{"formula": "monoclinic La3LuO6", "sg": "#8", "xc": "PBE", "volume per atom [Å^3/atom]": 15.8}
{"formula": "IrSb3", "sg": "Im-3", "case": "-0.8% uniaxial strain along [111]", "xc": "r2SCAN", "volume per atom [Å^3/atom]": 25.3, "expt.": "unstrained IrSb3 (Im-3): volume 24.73 Å³/atom (diffraction)"}
{"formula": "orthorhombic silver sulphide (Ag2S)", "sg": "#63", "case": "(001) biaxial strain, ε = -0.8%", "xc": "PW91", "remark": "doubtful: it relaxed to a cell whose proportions differ from the given one's by over 8%", "calculated VBM–CBM gap [eV]": 1.00, "expt.": "unstrained Ag2S (P21/c): band gap 1.14 eV"}
{"formula": "orthorhombic AuInSSe", "sg": "#25", "xc": "PET-OMat-S (machine-learned potential)", "remark": "doubtful: it includes the strain energy of another functional's geometry", "ΔH_f [eV atom⁻¹]": -0.10}
{"formula": "monoclinic TaNb5C5", "sg": "#8", "xc": "AM05", "near-Fermi-level density of states (DOS, window half-width ≈ 0.4 eV) [states/eV per atom]": 0.346}
{"formula": "fluorite calcium fluoride", "case": "+3% axial strain along [001] at fixed cross-section", "xc": "r2SCAN+D3(BJ)", "calculated min. direct gap [eV]": 8.058, "expt.": "unstrained CaF2 (fluorite, Fm-3m): smallest direct gap 11.7 eV (single crystal, Γ15-Γ1 interband transition, above exciton peak, reflection spectra)"}
{"formula": "monoclinic ordered CuIn0.5Al0.5O2", "sg": "#12", "case": "+3% [001]/[010] shear strain", "xc": "PBEsol", "average nearest-neighbor distance ⟨d_NN⟩ [angstrom]": 1.884, "minimum distance from Cu to its nearest neighbors [angstrom]": 1.837, "maximum distance from Cu to its first-shell neighbors [angstrom]": 1.843}
{"formula": "Rb2MoO4", "sg": "Fd-3m", "xc": "PBE", "remark": "doubtful", "electron effective mass m* [mₑ]": 3.48}
{"formula": "trigonal SnPtS4", "sg": "#156", "case": "(0001) biaxial strain, ε = +0.8%", "xc": "GW (G₀W₀@LDA)", "calculated VBM–CBM gap [eV]": 1.19}
{"formula": "orthorhombic ordered Cd0.75Zn0.25Te0.5Se0.5", "sg": "#35", "xc": "LDA", "a [angstrom]": 8.628, "lattice parameter b [angstrom]": 8.691, "c lattice constant [angstrom]": 6.098, "ρ [g/cm3]": 5.924, "average nearest-neighbor distance ⟨d_NN⟩ [angstrom]": 2.558, "minimum distance from Cd to its nearest neighbors [angstrom]": 2.629}
{"formula": "tetragonal RuIr", "sg": "#123", "xc": "PW91", "near-Fermi-level density of states (DOS, window half-width ≈ 0.2 eV) [states/eV per atom]": 0.949, "mean Fermi speed [10⁵ m/s]": 6.783}
{"formula": "monoclinic Ti3VO6", "sg": "#6", "xc": "PET-OMat-S (machine-learned potential)", "remark": "doubtful: it relaxed to a cell whose proportions differ from the given one's by over 8%", "wavenumber of the lowest-lying optical phonon at the Brillouin zone centre (negative if imaginary) [cm⁻¹]": 94.68}
{"formula": "orthorhombic ordered In0.2Ga0.4Al0.4Sb", "sg": "#44", "case": "(100) biaxial strain, ε = -2%", "xc": "PBEsol", "calculated min. direct gap [eV]": 0.229}
{"formula": "monoclinic ordered Al1.75In0.25NP", "sg": "#8", "case": "(010) biaxial strain, ε = +1%", "xc": "PBE", "strain energy [meV/atom]": 2.251, "mean in-plane stress (negative in compression) [GPa]": 2.368}
{"formula": "tetragonal Ba2TiSnSe6", "sg": "#123", "xc": "SevenNet-l3i5 (machine-learned potential)", "volume per atom [Å^3/atom]": 28.8}
{"formula": "Li4SrTe2Br2", "sg": "P4/mmm", "case": "on the lattice of Li4SrSe2Br2", "xc": "HSE06@PBE", "calculated VBM–CBM gap [eV]": 3.39}
{"formula": "cubic Mg4ZrN4", "sg": "#215", "case": "(001) biaxial strain, ε = +0.5%", "xc": "optB88-vdW", "harmonic average of the effective mass of holes over crystal directions [mₑ]": 1.207, "strain energy [meV/atom]": 0.528, "mean in-plane stress (negative in compression) [GPa]": 1.232}
{"formula": "orthorhombic FeOs2VO8", "sg": "#63", "xc": "r2SCAN", "magnetic moment [μB per atom]": 0.33}
{"formula": "monoclinic GdGa3O6", "sg": "#8", "case": "fixed InGa3O6 cell", "xc": "MACE-MPA-0 (machine-learned potential)", "remark": "without LO-TO splitting", "highest-frequency Γ mode without LO–TO splitting [cm⁻¹]": 778}
{"formula": "GaB2P3", "sg": "P3m1", "xc": "PET-MAD-S 1.6 (machine-learned potential)", "wavenumber of the lowest-lying optical phonon at the Brillouin zone centre (negative if imaginary) [cm⁻¹]": 113.0}
{"formula": "hexagonal indium (In)", "sg": "#194", "xc": "MACE-MPA-0 (machine-learned potential)", "volume per atom [Å^3/atom]": 27.3, "expt.": "In (I4/mmm): volume 26.14 Å³/atom (diffraction)"}
{"formula": "rhombohedral Mn3SnN", "sg": "#166", "case": "under an applied pressure of 16 GPa", "xc": "r2SCAN", "magnetic moment [μB per atom]": 0.00, "expt.": "Mn3SnN (perovskite, Pm-3m) at ambient pressure: saturation moment per atom 0.396 μB (ferromagnetic, per Mn atom)"}
{"formula": "hexagonal HfMoN2", "sg": "#187", "case": "under an applied pressure of 3 GPa", "xc": "PBE", "near-Fermi-level density of states (DOS, window half-width ≈ 0.2 eV) [states/eV per atom]": 0.268, "mean Fermi speed [10⁵ m/s]": 2.327}
{"formula": "monoclinic ScCu2InO4", "sg": "#12", "case": "+3% (010) biaxial strain, out-of-plane dimension fixed", "xc": "PBEsol", "remark": "doubtful", "harmonic average of the effective mass of holes over crystal directions [mₑ]": 4.045}
{"formula": "KCuWN2", "sg": "P-4m2", "xc": "PET-OMat-S (machine-learned potential)", "elastic tensor component C11 [GPa]": 51.19, "elastic tensor component C12 [GPa]": 113.3, "elastic tensor component C13 [GPa]": 25.10, "elastic tensor component C33 [GPa]": 79.88, "elastic tensor component C44 [GPa]": 0.83}
{"formula": "rhombohedral Al2H", "sg": "#166", "xc": "vdW-DF-cx", "remark": "doubtful: it includes the strain energy of another functional's geometry", "ΔH_f [eV atom⁻¹]": 0.22}
{"formula": "trigonal Ti2Ni2Cu2Al9", "sg": "#156", "case": "+1.12% [0001]/[11-20] shear strain", "xc": "PBEsol", "average nearest-neighbor distance ⟨d_NN⟩ [angstrom]": 2.483, "minimum distance from Cu to its nearest neighbors [angstrom]": 2.414, "maximum distance from Cu to its first-shell neighbors [angstrom]": 3.120}
{"formula": "cubic nickel germanate (Ni2GeO4)", "sg": "#227", "case": "+1.5% (001) biaxial strain, out-of-plane dimension fixed", "xc": "r2SCAN", "harmonic average of the effective mass of holes over crystal directions [mₑ]": 1.513, "largest local magnetic moment (spin contribution) [μB]": 1.664, "mean in-plane stress (negative in compression) [GPa]": 6.547, "expt.": "unstrained Ni2GeO4 (spinel, Fd-3m): ordered moment 2.2 μB (for Ni, neutron diffraction)"}
{"formula": "monoclinic ordered WSe1.25Te0.75", "sg": "#8", "xc": "PBE+D3(BJ)", "ΔH_f [eV atom⁻¹]": -0.35}
{"formula": "orthorhombic Au2CuIn", "sg": "#47", "xc": "PBEsol", "ΔH_f [eV atom⁻¹]": -0.10}
{"formula": "O3-NaScO2", "sg": "#166", "case": "(0001) biaxial strain, ε = +4.5%", "xc": "HSE06", "calculated min. direct gap [eV]": 6.200}
{"formula": "rhombohedral ordered Mg0.5Zn0.5GeO3", "sg": "#146", "case": "-0.8% uniaxial strain parallel to [11-20]", "xc": "PBE+D3(BJ)", "calculated min. direct gap [eV]": 2.774}